First-principles data

HSE12s predicts that CdPb3Sn2Se4Te2 [C2] (remark: doubtful) has an electron effective mass of 0.20 electron masses.
r2SCAN predicts that InAlPSb [P2221] has a hole mass (harmonic mean over directions) of 0.175 m_e, a shear modulus (Hill average) of 32.71 GPa, a Young's modulus (Hill average) of 83.33 GPa, a Poisson's ratio (Hill average) of 0.274 and a Vickers hardness (empirical estimate) of 4.939 GPa.
Experiment gives ZrNi2Si2 (I4/mmm) a volume of 13.61 Å³/atom (diffraction). LDA gives orthorhombic ZrNi2Si2 [#69] a volume of 13 Å³ per atom.
r2SCAN predicts that Li2Zn2AsP [Cm] (-1.2% uniaxial strain along [100]) has an energy relative to the unstrained cell of 0.784 meV/atom and a uniaxial stress, positive in tension of -1.333 GPa.
r2SCAN gives monoclinic Si3C2 [#8] a lowest optical phonon at the zone centre (negative if imaginary) of 166.6 cm⁻¹.
PBEsol gives trigonal Ga4NP2Sb [#156] (+1% uniaxial strain along [1-100]) a calculated band gap of 0.0 eV.
r2SCAN gives Al3SiCN3 [Pm] a mean distance from the Al site to its 4 nearest neighbours of 1.914 Å.
r2SCAN gives YPtNi [Imma] (remark: doubtful: the average over energy may be far from the value at the Fermi level itself, and can even change the other way) a density of states within about 0.2 eV of the Fermi level of 0.503 states/eV per atom.
HSE06 predicts that monoclinic Sn2HfTe6 [#12] (on the lattice of Sn2TiTe6) has a calculated band gap of 0.0 eV.
r2SCAN predicts that In7NP3As3 [R3m] has a formation energy of -0.2 eV per atom.
rev-vdW-DF2 predicts that tetragonal ordered Ta0.5Nb0.5Pd [#99] (on the lattice of TaVPd2) has a density of states within about 0.2 eV of the Fermi level of 0.688 states/eV per atom and a mean Fermi velocity of 3.935 10⁵ m/s.
SCAN gives tetragonal NbNi2Zn [#123] a density of states within about 0.2 eV of the Fermi level of 0.540 states/eV per atom and a mean Fermi velocity of 4.283 10⁵ m/s.
SCAN predicts that tetragonal LaTiNiAs2 [#119] (on the lattice of SrTiNiAs2) has a calculated band gap of 0.0 eV.
HSE06 predicts that rhombohedral BeZnSeTe [#160] (+1.5% uniaxial strain along [1-100]) has a calculated smallest direct gap of 2.328 eV.
LAK predicts that wurtzite MgTe [#186] (+1.5% biaxial strain in the (0001) plane) has an energy relative to the unstrained cell of 3.326 meV/atom and a mean in-plane stress, positive in tension of 1.016 GPa.
LDA predicts that TaPd2Ni [P4/mmm] has a magnetic moment of 0.0 μB per atom.
r2SCAN predicts that rhombohedral La4Mg3Ga [#166] (-1.5% uniaxial strain along [1-100]) has a lowest optical phonon at the zone centre (negative if imaginary) of 60.47 cm⁻¹.
HSE06 predicts that tetragonal CaAgZnSi2 [#119] (+3% biaxial strain in the (001) plane, other dimensions held) has a lowest optical phonon at the zone centre (negative if imaginary) of 78.89 cm⁻¹.
r2SCAN gives orthorhombic TaBiV2O10 [#38] (remark: without LO-TO splitting) a highest zone-center phonon of 977 cm⁻¹.
Experimentally, Cu2ZnGeSe4 (I-42m) has a volume of 21.73 Å³/atom (diffraction). PBEsol gives stannite Cu2ZnGeSe4 a volume of 21 Å³ per atom.
PBEsol gives tetragonal AlNiCu [#99] a volume of 12 Å³ per atom.
r2SCAN+rVV10 gives cubic TaRhPtCu [#216] a density of states within about 0.2 eV of the Fermi level of 0.691 states/eV per atom and a mean Fermi velocity of 3.950 10⁵ m/s.
SevenNet-0 (machine-learned potential) gives hexagonal Ca2Al3Ge [#187] (remark: doubtful: it relaxed to a cell whose proportions differ from the given one's by over 8%) a volume of 24 Å³ per atom.
PET-MAD-S 1.6 (machine-learned potential) gives trigonal Hf3Si5C8 [#156] a bulk modulus of 177 GPa.
optB88-vdW predicts that hexagonal Ag5Sn [#189] has a density of states within about 0.2 eV of the Fermi level of 0.322 states/eV per atom.
LDA gives hexagonal F [#176] (remark: without LO-TO splitting) a highest zone-center phonon of 976 cm⁻¹.
SevenNet-0+D3(BJ) (machine-learned potential) gives monoclinic KAuO2 [#12] a bulk modulus of 47 GPa.
r2SCAN gives cubic AuZn3 [#221] (on the lattice of AuNi3) a density of states within about 0.2 eV of the Fermi level of 0.177 states/eV per atom and a mean Fermi velocity of 15.25 10⁵ m/s.
r2SCAN gives perovskite KTaO3 (+1.2% uniaxial strain along [001]) an energy relative to the unstrained cell of 2.388 meV/atom and a uniaxial stress, positive in tension of 4.930 GPa.
r2SCAN gives orthorhombic CuVO3 [#63] a lattice constant a of 5.318 Å, a lattice constant b of 10.08 Å, a lattice constant c of 5.164 Å, a density of 3.898 g/cm³ and a mean distance to the nearest neighbour of 1.777 Å.
r2SCAN predicts that Ta2NbMo5 [C2/m] has a phonon-limited resistivity at 300 K of 6 μΩ cm.
r2SCAN+SOC gives PdCuSbO [P4/nmm] a density of states within about 0.2 eV of the Fermi level of 0.519 states/eV per atom.